{"compound": "β-MnB", "system": "(0 0 1) surface, 6.2 Å film", "method": "PBE", "density of states within about 0.2 eV of the Fermi energy [states/eV per atom]": 0.720, "spin polarisation in the vicinity of the Fermi level [%]": 23.64, "largest local spin magnetic moment μ_spin [μB]": 2.420}
{"compound": "CaGeSi", "space_group": "Cm, no. 8", "method": "r2SCAN", "remark": "doubtful", "density of states within about 0.4 eV of the Fermi energy [states/eV per atom]": 0.144}
{"compound": "CuCrS2", "space_group": "R3m, no. 160", "system": "manganese at the chromium position, 1 in 7", "method": "r2SCAN+rVV10", "total magnetization of the cell [μB]": 22, "largest local spin magnetic moment μ_spin [μB]": 3.853}
{"compound": "In2Ga4P3Sb3", "space_group": "Pmm2", "system": "Cd substituting for In, 1 in 4", "method": "PBE", "density of states within about 0.4 eV of the Fermi energy [states/eV per atom]": 0.104}
{"compound": "Mg2ZnSi2", "space_group": "P2/c", "system": "(001) surface, 10.0 Å film", "method": "PET-OMAD-S (machine-learned potential)", "surface energy per unit area [J/m2]": 0.82}
{"compound": "LiSi2N3", "space_group": "Cmc21, no. 36", "system": "(1 1 0) surface, 4.6 Å film", "method": "LDA", "⟨d_NN⟩ [Å]": 1.715, "slab thickness between the outermost nuclei [Å]": 3.535, "min. internuclear distance [Å]": 1.641}
{"compound": "CdHgTe2", "space_group": "P3m1, no. 156", "system": "(11-20) surface, 4.6 Å film", "method": "rSCAN", "EA [eV]": 3.46}
{"compound": "Te-I", "measured": "band gap = 0.33 eV", "method": "MS2", "calculated band gap [eV]": 0.25}
{"compound": "MgCd2ZnS4", "space_group": "P3m1, no. 156", "system": "neutral missing sulfur atom (next to 3 Cd and 1 Zn), 32-atom cell, from the pure elements", "method": "PBEsol", "formation enthalpy [eV]": 2.65}
{"compound": "HfN", "space_group": "P63/mmc, no. 194", "system": "(10-10) surface, 8.2 Å film", "measured": "HfN (Fm-3m): work function = 3.7 eV", "method": "r2SCAN", "work function Φ [eV]": 3.94}
{"compound": "Nb2CN", "space_group": "P3m1, no. 156", "system": "(11-20) surface, 4.9 Å film", "method": "r2SCAN", "work function Φ [eV]": 3.77}
{"compound": "KNaTa2O6", "space_group": "R3", "method": "BLYP", "ΔH_f [eV/atom]": -2.85}
{"compound": "InGaZnO4", "space_group": "R3m, no. 160", "system": "(11-20) surface, 8.3 Å film", "method": "PBE", "ionization potential [eV]": 6.10}
{"compound": "TiSnSe4", "space_group": "P-3m1, no. 164", "system": "neutral hydrogen in an interstitial position, 24-atom cell", "method": "PBE+D3(BJ)", "maximum atomic displacement in the host lattice [Å]": 0.162}
{"compound": "HfWN2", "space_group": "P-6m2, no. 187", "system": "zirconium at the hafnium position, 25% Zr", "method": "LDA", "density of states within about 0.4 eV of the Fermi energy [states/eV per atom]": 0.189}
{"compound": "Nb2W", "space_group": "Fmmm, no. 69", "method": "PBE", "density of states within about 0.2 eV of the Fermi energy [states/eV per atom]": 0.893, "mean Fermi speed [10⁵ m/s]": 5.741}
{"compound": "Pb2SSe", "space_group": "P4/mmm", "system": "(110) surface, 9.2 Å film", "method": "PBE", "surface energy per unit area [J/m2]": 0.23}
{"compound": "t-HfO2", "system": "(1 0 0) surface, 9.0 Å film", "measured": "bulk HfO2 (monoclinic, P21/c): band gap = 6.0 eV (approximate)", "method": "PBE", "calculated band gap [eV]": 3.07}
{"compound": "GaAl2PSb2", "space_group": "P3m1", "method": "HSE06@PBE", "calculated band gap [eV]": 0.69}
{"compound": "InGaAlSb3", "space_group": "P3m1, no. 156", "system": "(11-20) surface, 6.7 Å film", "method": "PBE+D3", "remark": "doubtful: it includes the strain energy of another functional's geometry", "surface energy per unit area [J/m2]": 0.62}
{"compound": "ScAlN2", "space_group": "P3m1, no. 156", "system": "(11-20) surface, 6.7 Å film", "method": "PBEsol", "surface energy per unit area [J/m2]": 1.59}
{"compound": "InAl3N3As", "space_group": "P3m1, no. 156", "system": "under +3% of biaxial strain in the (0001) plane (on the ordered crystal's own axes)", "method": "PBEsol", "unit cell dimension a [Å]": 3.481, "unit-cell edge length c [Å]": 11.24}
{"compound": "tetragonal FeTe", "system": "freestanding sheet, 1 layer", "method": "PBEsol", "largest local spin magnetic moment μ_spin [μB]": 1.835}
{"compound": "CsRbAs2O4", "space_group": "Pmc21, no. 26", "method": "r2SCAN", "ΔH_f [eV/atom]": -1.66}